formula & symmetry & case & functional & result & expt. \\
\hline
PtMnLaGe$_{2}$ & I$\bar{4}$m2 & -2% biaxial strain parallel to (001) & PBEsol & average volume per atom 18.3 Å3/atom & - \\
CoAuNa$_{2}$O$_{4}$ & Pm & P = 6 GPa & DD-r²SCANH & maximum local spin moment 1.803 μB & - \\
Sc$_{2}$SeTe$_{2}$ & R3m & biaxially strained by +2.4% in the (0001) plane, cell otherwise fixed & r²SCAN+rVV10 & orientationally averaged effective hole mass (harmonic average) 0.606 m0; strain energy per atom 10.00 meV atom⁻¹; avg. in-plane stress (+ = tension) 2.362 GPa & - \\
ZrGeO4 & Pmmm & - & rigid-ion Morse (force field) & bulk elastic modulus 270 GPa & ZrGeO4 (I41/a): bulk modulus 238 GPa (high-pressure angle-dispersive powder X-ray diffraction) \\